DFT results

ordered Mg₀.₅Cd₀.₅Te in Cm
functional: DFT (r2SCAN)
calculated lowest direct bandgap: 2.035 eV

AgAlSe₂ (silver aluminium selenide) in R3̄m
functional: HSE12
calculated lowest direct bandgap: 2.555 eV
measured: AgAlSe2 (I-42d): band gap = 2.55 eV

Mg₂ZnS₂Se in Cmc2₁
functional: HISS
calculated lowest direct bandgap: 4.285 eV

CdS (cadmium sulphide) in R3m, (112̄0) surface, 6.2 Å film
functional: hybrid DFT (HSE06)
calculated lowest direct bandgap: 2.881 eV
measured: bulk CdS (P63mc): band gap = 2.4 eV (bulk)

α-Rb2Te in Pnma
functional: hybrid DFT (HSE06)
calculated lowest direct bandgap: 2.496 eV

ScGeBiTe₄ in R3m
functional: GW (G₀W₀@r2SCAN)
calculated lowest direct bandgap: 1.177 eV

(100)-oriented PbTi₂O₅ surface in Pmmn, 3.7 Å film
functional: hybrid DFT (HSE06)
calculated lowest direct bandgap: 5.146 eV

Mg₂TaN₃, slab cut parallel to the (100) plane, about 10 Å thick ({11-20} on the underlying hexagonal axes), with Cd for the outermost Mg
functional: TM
calculated lowest direct bandgap: 2.067 eV

(010)-oriented MgPb₃S₃Se surface in Cm, 8.2 Å film
functional: hybrid DFT (HSE06)
calculated lowest direct bandgap: 2.266 eV

MgZn2S2Se in Imm2, (010) surface, 11.8 Å film
functional: HSEsol
calculated lowest direct bandgap: 3.167 eV

(110)-oriented Ra₂TlTaO₆ surface in Fm3̄m, 9.0 Å film
functional: HSE12s
calculated lowest direct bandgap: 1.931 eV

At₂Br in C2, atomically thin sheet, 4 layers
functional: HSE06+D3(BJ)
calculated lowest direct bandgap: 1.612 eV

Cs2TlSb in P21/m, (010) surface, 4.7 Å film
functional: hybrid DFT (HSE06)
calculated lowest direct bandgap: 1.740 eV

Pb2SnS2Te in P-3m1, (10-10) surface, 7.4 Å film
functional: DFT (r2SCAN)
calculated lowest direct bandgap: 1.624 eV

(112̄0)-oriented InSiO₃ surface in P3̄1m, 7.1 Å film
functional: r2SCAN+D4
calculated lowest direct bandgap: 2.767 eV

(100)-oriented Ba₂MgS₂I₂ surface in I4/mmm, 7.4 Å film
functional: DFT (r2SCAN)
calculated lowest direct bandgap: 2.403 eV

(112̄0)-oriented SrMg₂F₆ surface in P3̄1m, 10.5 Å film
functional: hybrid DFT (HSE06)
calculated lowest direct bandgap: 8.200 eV

(001)-oriented SnSSe surface in F4̄3m, 10.6 Å film
functional: HISS
calculated lowest direct bandgap: 1.506 eV

Hf₂SnSe₆ in C2/m, atomically thin sheet, 1 layer
functional: mBEEF
calculated lowest direct bandgap: 1.428 eV

CuC₄NH₃I in P1̄, atomically thin sheet, 2 layers
functional: mBEEF
calculated lowest direct bandgap: 0.883 eV
measured: bulk CuC4NH3I (P-1): optical gap = 2.28 eV (powder, diffuse reflectance)

monoclinic Y2O3 in C2/m, (001) surface, 14.0 Å film
functional: HISS
calculated lowest direct bandgap: 2.393 eV
measured: bulk Y2O3 (Ia-3): band gap = 5.6 eV (approximate value)

ordered GeS₀.₅Te₀.₅ in Pmc2₁, atomically thin sheet, 1 layer
functional: HISS
calculated lowest direct bandgap: 1.636 eV
reciprocal of the direction-averaged inverse hole effective mass: 0.825 m_0

(110)-oriented Cs₂NaScH₆ surface in Fm3̄m, 9.4 Å film
functional: DFT (r2SCAN)
calculated lowest direct bandgap: 3.126 eV

(100)-oriented CdC₄N₂H₄Cl₂ surface in C2/m, 11.5 Å film
functional: HISS
calculated lowest direct bandgap: 4.496 eV

Co₂MoSi₃ in R3m
functional: HSEsol
calculated lowest direct bandgap: 1.456 eV

(112̄0)-oriented SrIrGaO₆ surface in P312, 5.1 Å film
functional: hybrid DFT (HSE06)
calculated lowest direct bandgap: 2.041 eV

AgInP₂Se₆ in P3̄1c, atomically thin sheet, 4 layers
functional: HISS
calculated lowest direct bandgap: 2.161 eV
reciprocal of the direction-averaged inverse hole effective mass: 0.587 m_0

Ga3AlN2As2 in Cm, (010) surface, 7.1 Å film
functional: DFT (r2SCAN)
calculated lowest direct bandgap: 1.057 eV

(100)-oriented AgCd₂AlO₄ surface in I4̄2m, 7.6 Å film
functional: r2SCAN+rVV10
calculated lowest direct bandgap: 0.691 eV

BaGeOsO₆ in P312
functional: r2SCAN+rVV10
calculated lowest direct bandgap: 0.388 eV

SnGeSe2 in P21/m
functional: DFT (r2SCAN)
calculated lowest direct bandgap: 1.092 eV

(112̄0)-oriented RhAl₃S₆ surface in R3̄, 12.0 Å film
functional: HISS
calculated lowest direct bandgap: 2.117 eV